Simulation summary

* ordered AgIn0.5Ga0.5Te2 in I-42m, no. 121: HSE06+D3 theoretical band gap 0.8 eV; vs expt.: AgIn0.5Ga0.5Te2 (alloy, I-42d): band gap = 1.14 eV (film, optical absorption)
* AgZn2GaO4 in I-42m: hybrid DFT (HSE06) theoretical band gap 1.6 eV
* ZnCl2 (zinc chloride) in Ibam, no. 72: HSE06+D3 theoretical band gap 5.7 eV
* Li2Ge2Te3 in Cm: r2SCANh theoretical band gap 1.6 eV
* Ra2ZrO4 in I4/mmm: G0W0 with spin-orbit coupling theoretical band gap 5.1 eV
* ordered K1.875Na0.125NiO2 in P4/mmm, no. 123: r2SCAN+U theoretical band gap 2.5 eV
* alpha-RuP4 in P21/c: hybrid DFT (HSE06) theoretical band gap 1.5 eV; vs expt.: band gap = 0.38 eV (r, CdP4 type, powder, 300 to 500 K, thermal gap, twice the resistivity activation energy, resistivity vs temperature)
* GaN3 in C2/c: hybrid DFT (HSE06) theoretical band gap 2.2 eV